Computed values

tetragonal SrCu$_2$GeS$_4$ [I$\bar{4}$2m]
functional: HSE06+D3
average volume per atom: 19 Å³/atom
lab value: SrCu2GeS4 (P32): volume 20.81 Å³/atom (diffraction)

tetragonal TaCoNi$_2$ [I4/mmm]
functional: r²SCAN
average volume per atom: 12 Å³/atom

orthorhombic YPtAu$_2$ [Pmmn]
functional: r²SCAN
average volume per atom: 19 Å³/atom

tetragonal Hg$_8$AlSi$_2$AsTe$_{16}$ [P$\bar{4}$]
functional: r²SCAN+rVV10
average volume per atom: 32 Å³/atom

Ba7Ta6O21 [P63/mmc]
functional: r²SCAN+rVV10
average volume per atom: 14 Å³/atom

monoclinic Sr$_2$BiTaO$_6$ [P2$_1$/c]
functional: r²SCAN+rVV10
average volume per atom: 15 Å³/atom

monoclinic Fe$_7$Ga$_3$ [C2/m]
functional: r²SCAN
average volume per atom: 12 Å³/atom

CaPtO3 [R-3]
functional: r²SCAN
average volume per atom: 13 Å³/atom
lab value: CaPtO3 (Cmcm): volume 11.40 Å³/atom (diffraction)

monoclinic HfI$_4$ [C2/c]
functional: r²SCAN+rVV10
average volume per atom: 40 Å³/atom
lab value: volume 40.23 Å³/atom (diffraction)

triclinic Ag$_3$CuIn$_2$(SO$_4$)$_6$ [P$\bar{1}$]
functional: r²SCANh
average volume per atom: 13 Å³/atom

tetragonal ordered TlIn$_{0.5}$Al$_{0.5}$P$_2$ [I$\bar{4}$]
functional: r²SCAN+rVV10
average volume per atom: 25 Å³/atom

orthorhombic Ru$_7$Nb$_9$O$_{32}$ [Fmm2]
functional: r²SCAN
average volume per atom: 11 Å³/atom

tetragonal ZrCuSi$_2$ [P4/nmm]
functional: r²SCAN
average volume per atom: 15 Å³/atom

PbO2 [I4/m]
functional: r²SCAN
average volume per atom: 18 Å³/atom
lab value: PbO2 (P42/mnm): volume 13.88 Å³/atom (diffraction)

rhombohedral ordered Ba$_{0.1}$Ca$_{0.9}$Ir$_2$ [R$\bar{3}$m]
functional: r²SCAN
average volume per atom: 18 Å³/atom

triclinic Mg$_5$Ta$_4$O$_{15}$ [P1]
functional: r²SCAN
average volume per atom: 11 Å³/atom